Calculated properties

In experiments on HfSn2 (P6422), a = 5.47, c = 7.599 Å (powder X-ray diffraction). Within PBEsol, HfSn2 [P6422] is found to have a crystal density of 10.60 g/cm3, an average nearest-neighbor distance of 2.979 Å, a lattice parameter along the a axis of 5.451 Å, a c of 7.596 Å and a mean distance d<sub>avg</sub> of the 10 nearest atoms from the Hf site of 3.080 Å. Within optB88-vdW, Pd2Ge3 [P63/mmc] is found to have a DOS within ~0.2 eV of E<sub>F</sub> of 0.371 states/eV per atom. BiInTe<sub>3</sub> [R3m] was studied in r2SCAN+D4, where its enthalpy of formation equals -0.32 eV/atom. InAl<sub>3</sub>BP<sub>5</sub> [Cm] was studied in MACE-MPA-0 (machine-learned potential), where its V/N equals 19.8 Å^3/atom. Within r2SCAN, Mg<sub>3</sub>Nb<sub>6</sub>O<sub>11</sub> [P-3m1] is found to have a calculated bandgap energy of 0.49 eV. Within PET-MAD-S 1.6 (machine-learned potential), LiNbO3-type magnesium titanium trioxide [R3c] ((0001) plane strained biaxially by +1%) is found to have a strain energy per atom of 2.419 meV atom⁻¹ and a mean in-plane stress σ<sub>∥</sub> (positive = tensile) of 3.706 GPa. Within r2SCAN, RbTiBr<sub>3</sub> [P6<sub>3</sub>/mmc] (remark: doubtful: it relaxed to a cell whose proportions differ from the given one's by over 8%) is found to have a V/N of 30.9 Å^3/atom. UNi<sub>2</sub>P<sub>2</sub> [I4/mmm] was studied in PBEsol, where its near-E<sub>F</sub> spin polarization equals 38.69 % and its largest atomic spin magnetic moment equals 1.353 μB. CdSn<sub>3</sub>Se<sub>4</sub> [R-3m] (ordered R3m structure with 12% unlike-atom pairs) was studied in HSE06 (remark: doubtful: it includes the strain energy of another functional's geometry), where its E − E(R-3m ordering) equals -2.106 meV atom⁻¹. Within r2SCAN, VMo2NbSe8 [P2/m] is found to have a mean distance d<sub>avg</sub> of the 3 nearest atoms from the Se site of 2.524 Å. MnIrCoAl [P4/nmm] (+0.8% strain applied along the [001] axis) was studied in PET-OMat-S (machine-learned potential), where its strain energy per atom equals 0.372 meV atom⁻¹ and its tension-positive uniaxial stress equals 1.089 GPa. Within MS-B86bl, ZrTi2N [Cmmm] is found to have a V/N of 15.2 Å^3/atom. In4Te2SeS [R3m] (+1.5% biaxial strain in the (0001) plane) was studied in optB88-vdW (remark: doubtful: the gap is so narrow that the bands may be crossed or inverted), where its calculated minimum direct band gap equals 0.131 eV. LaInCaTe<sub>3</sub> [Cmcm] was studied in PBEsol, where its direction-averaged hole mass m<sub>h</sub> (harmonic mean) equals 0.441 m0. Y<sub>2</sub>Fe<sub>2</sub>In [Cmmm] ((010) plane strained biaxially by +0.8%) was studied in HSE06, where its V/N equals 20.8 Å^3/atom. Zr<sub>4</sub>BN<sub>3</sub> [Pm-3m] (P = 8 GPa) was studied in r2SCAN, where its lattice parameter along the a axis equals 4.607 Å, its crystal density equals 7.096 g/cm3, its average nearest-neighbor distance equals 2.303 Å, its shortest N nearest-neighbour distance equals 2.303 Å, its longest N–neighbour distance in the first coordination sphere equals 2.303 Å and its volumetric strain equals -3.152 %. C8H5ClN4 [P-1] (at 1.5 GPa) was studied in r2SCAN+D3(BJ), where its longest N–neighbour distance in the first coordination sphere equals 1.337 Å and its volumetric strain equals -10.13 %. Mo<sub>4</sub>TaN<sub>4</sub> [I4/m] was studied in PET-OMat-S (machine-learned potential), where its V/N equals 10.9 Å^3/atom. Within r2SCAN, RuInO<sub>4</sub> [P2<sub>1</sub>/c] is found to have a DOS within ~0.4 eV of E<sub>F</sub> of 0.216 states/eV per atom, a near-E<sub>F</sub> spin polarization of 49.86 % and a largest atomic spin magnetic moment of 1.944 μB. YNi2P2 [P4/nmm] was studied in HSE06, where its DOS within ~0.2 eV of E<sub>F</sub> equals 0.224 states/eV per atom. Sr4Ga3Si [Pmm2] was studied in optPBE-vdW, where its DOS within ~0.2 eV of E<sub>F</sub> equals 0.773 states/eV per atom. Within r2SCAN, ZrPtGe4 [P2/m] (remark: doubtful: it relaxed to a cell whose proportions differ from the given one's by over 8%) is found to have an enthalpy of formation of -0.07 eV/atom. Within r2SCAN, Fe<sub>2</sub>Pd<sub>3</sub>Pt<sub>2</sub>Ni [Pmm2] is found to have a near-E<sub>F</sub> spin polarization of -51.76 % and a largest atomic spin magnetic moment of 3.235 μB. Ir<sub>2</sub>Ga<sub>2</sub>Ge [P-3m1] was studied in RPA@r2SCAN, where its enthalpy of formation equals -0.32 eV/atom. Within rMS-RPBEl, Ir4Mn [C2/m] (at 4 GPa) is found to have a DOS within ~0.4 eV of E<sub>F</sub> of 0.827 states/eV per atom and a largest atomic spin magnetic moment of 2.995 μB. Ba2HgSbBi [Cmc21] (+1.5% biaxial strain in the (001) plane) was studied in SevenNet-l3i5 (machine-learned potential), where its V/N equals 39.3 Å^3/atom. C<sub>10</sub>H<sub>2</sub>CuF<sub>12</sub>O<sub>4</sub> [P-1] (P = 1 GPa) was studied in optB86b-vdW+U+SOC, where its largest atomic spin magnetic moment equals 0.654 μB and its largest absolute orbital contribution to an atom's magnetic moment equals 0.036 μB. Within DD-r2SCANH, CaInAlF<sub>6</sub> [P312] is found to have a calculated minimum direct band gap of 7.159 eV. Sr<sub>2</sub>Zn<sub>3</sub>Al<sub>5</sub> [P-4m2] ((110) plane strained biaxially by -1.5%) was studied in PET-OMAD-S (machine-learned potential), where its strain energy per atom equals 3.172 meV atom⁻¹ and its mean in-plane stress σ<sub>∥</sub> (positive = tensile) equals -1.711 GPa. Hg3ZnSTe3 [R3m] was studied in r2SCAN, where its calculated minimum direct band gap equals 0.208 eV. Within HSE06, Ta4Ir [I4/m] (remark: without LO-TO splitting) is found to have a highest phonon wavenumber at q = 0 (without LO–TO splitting) of 205 cm-1. Within HSE06, Au<sub>2</sub>CdGeS<sub>4</sub> [Pmn2<sub>1</sub>] ((100) plane strained biaxially by +1.6%) is found to have a calculated minimum direct band gap of 2.334 eV.